Pb2RbBr5 (space group I4/mcm, #140) by PBEsol => calculated band gap E_g 2.95 eV [observed: optical gap = 3.47 eV (polarized optical absorption edge)]